Calculated properties

Compound	Symmetry	System	Theory	Result	measured
Ir10 Nb1 Zr1	C2/m	-	r²SCAN	lattice constant a 7.804 Å; lattice constant b 7.798 Å; lattice constant c 6.185 Å; density 19.59 g/cm³; mean distance to the nearest neighbour 2.717 Å; β of the conventional cell 108.4 °	-
K1 Nb1 S3	Amm2	-3.6% uniaxial strain along [001]	PBEsol	lattice constant a 4.716 Å; lattice constant b 6.921 Å; lattice constant c 6.916 Å; density 3.357 g/cm³; mean distance to the nearest neighbour 2.479 Å; longest distance from Nb to its first shell of neighbours 2.427 Å	-
Be2 Se3 Zn1	Cc	-	HSE06	lattice constant a 6.512 Å; lattice constant b 11.32 Å; lattice constant c 6.497 Å; density 4.699 g/cm³; mean distance to the nearest neighbour 2.261 Å; β of the conventional cell 109.1 °	-
Ce2 Cl2 Ge1	P-3m1	at 4 GPa	rev-vdW-DF2	lattice constant a 4.205 Å; lattice constant c 8.187 Å; density 5.614 g/cm³; mean distance to the nearest neighbour 2.840 Å; shortest distance from Ge to its first shell of neighbours 2.930 Å; longest distance from Ge to its first shell of neighbours 2.930 Å	-
Al6 Mg1 Sc1	P4/mmm	-0.5% biaxial strain in the (001) plane	r²SCAN	lattice constant a 5.765 Å; density 2.815 g/cm³; mean distance to the nearest neighbour 2.876 Å; strain normal to the (001) plane 0.226 %	-
C2H5O3Re	P2_1/c	at 1.5 GPa	HSE06+D3	lattice constant a 6.234 Å; lattice constant b 4.954 Å; lattice constant c 15.18 Å; density 3.908 g/cm³; mean distance to the nearest neighbour 1.314 Å; shortest distance from O to its first shell of neighbours 1.703 Å	C2H5O3Re (P21/c): a = 6.421 Å (single crystal, 150 K, single-crystal X-ray diffraction, on the paper's own axes)
Ca1 Mn2 P2	I4/mmm	spins ferromagnetic	PBEsol	lattice constant a 3.812 Å; lattice constant c 9.885 Å; density 4.900 g/cm³; mean distance to the nearest neighbour 2.382 Å	-
beta-brass (CuZn)	-	-0.75% biaxial strain in the (111) plane	PBEsol	lattice constant a 2.904 Å; density 8.747 g/cm³; mean distance to the nearest neighbour 2.508 Å; shortest distance from Cu to its first shell of neighbours 2.508 Å; longest distance from Cu to its first shell of neighbours 2.535 Å; strain normal to the (111) plane 0.497 %	unstrained CuZn (CsCl type, Pm-3m): a = 2.945 Å; unstrained CuZn (zhanghengite, Pm-3m): density = 8.32 g/cm³ (calculated from X-ray cell)